Q: What does PET-OMAD-S (machine-learned potential) give for In5Cl9 in R-3c (+2.4% biaxial strain in the (0001) plane)?
A: The V/N is 28.1 A^3/atom.
Measurements on unstrained In5Cl9 (R-3c) find a volume of 28.01 Å³/atom (diffraction).

Task: estimate the rev-vdW-DF2 result for Cl1 In1 in I4/mmm.
Answer: V/N 33.6 A^3/atom
Experimentally, Cl1 In1 (P213) has a volume of 29.56 Å³/atom (diffraction).

Task: estimate the DFT (LDA) result for In1 N1 in F-43m (biaxial ε<sub>∥</sub> = -1%, (001) plane).
Answer: V/N 15.0 A^3/atom
As measured, unstrained In1 N1 (P63mc) has a volume of 15.39 Å³/atom (diffraction).

Q: What does PET-OMat-S (machine-learned potential) give for Hf2 O8 Sn1 Zr1 in Cmmm?
A: The V/N is 12.8 A^3/atom.

Q: What does vdW-DF2 give for FeAlF5 in Immm (+1.5% uniaxial strain along [010])?
A: The V/N is 12.8 A^3/atom.
When unstrained FeAlF5 (Immm) is measured, the volume is 11.71 Å³/atom (diffraction).

Task: estimate the rigid-ion Morse (force field) result for Ba2 O6 Sn1 Ti1 in Amm2 (uniaxially strained by +0.5% along [001]) (remark: doubtful).
Answer: V/N 13.5 A^3/atom

Q: What does DFT-PBEsol give for Hg5 Se2 Te3 in Cm?
A: The V/N is 32.3 A^3/atom.

Task: estimate the DFT-PBE result for CaGe2 in Cmmm.
Answer: V/N 23.8 A^3/atom